Calculated properties

HISS predicts that Fe2Au5Si (space group Pbam) (remark: not the ground state) has a computed band-gap energy of 0.00 eV.

LDA predicts that Ni2HfSi2 (space group I4/mmm) (-1.5% axial strain in the [100] direction) has a computed band-gap energy of 0.00 eV.

HSE06 predicts that IrTeBr (space group R3m) has a computed band-gap energy of 1.79 eV.

LDA gives PbSn2HgS4 (space group Cmmm) a computed band-gap energy of 0.00 eV.

HSE06 predicts that MgGaInSe2STe (space group P1) has a computed band-gap energy of 2.27 eV.

B3PW91 gives ordered Zn0.5Hg0.5S0.25Se0.75 (space group P3m1) ((0001) plane strained biaxially by +1.6%) a computed band-gap energy of 1.11 eV.

HSE06+D3 predicts that C6H8N10O10 (space group P-1) ((010) plane strained biaxially by -1.6%) has a computed band-gap energy of 3.56 eV.

r²SCAN predicts that Cu2SiSe3 (space group Cc) has a computed band-gap energy of 0.70 eV.

SOGGA predicts that hcp Ar (space group P63/mmc) has a computed band-gap energy of 8.53 eV. Measurements on Ar (solid) find a band gap of 14.2 eV (between occupied and unoccupied single-particle bands).

HSE06 predicts that CaSnBi2O8 (space group Cmm2) has a computed band-gap energy of 0.97 eV.

r²SCAN predicts that CaSb2O4 (space group I4/mmm) has a computed band-gap energy of 1.72 eV.

HISS gives TiTa3Be8 (space group Fmmm) a computed band-gap energy of 0.00 eV.

PBEsol+DMFT predicts that Mn6CN2 (space group P-31m) (10 GPa) has a computed band-gap energy of 0.00 eV.

PBEsol predicts that B3 MgTe (3 GPa) has a computed band-gap energy of 2.55 eV. Measurements on MgTe (F-43m) at ambient pressure find a band gap of 3.6 eV.

HSE06 predicts that Al2AgPd6 (space group Fmmm) has a computed band-gap energy of 0.00 eV.

HSE06 predicts that AgC2N3 (space group Cmcm) (under uniaxial strain of +2% in the [001] direction, other dimensions fixed) has a computed band-gap energy of 4.04 eV.

PBEsol gives Co2IrNb (space group Amm2) (+2% axial strain in the [010] direction) a computed band-gap energy of 0.00 eV.

HSE06 gives α-NbO2 (strained +1.2% in shear between [001] and [110]) a computed band-gap energy of 1.47 eV. In the lab, unstrained NbO2 (I41/a) shows a band gap of 0.88 eV.

HSE06 predicts that AuIr2CoY2 (space group C2/m) has a computed band-gap energy of 0.00 eV.

PBEsol gives Pt2TeSe6 (space group P-31m) a computed band-gap energy of 0.00 eV.

HSE06 gives ordered YAs0.5Sb0.5 (space group P6_3/mmc) a computed band-gap energy of 0.00 eV.

HSE06 gives Ti5Ru3 (space group P4/mmm) (+0.8% biaxial strain in the (100) plane) a computed band-gap energy of 0.00 eV.

HSE12s gives CdMnHf2C (space group P4/mmm) a computed band-gap energy of 0.00 eV.

HSE06 predicts that Fe2S3N (space group Pm) (remark: doubtful) has a computed band-gap energy of 0.54 eV.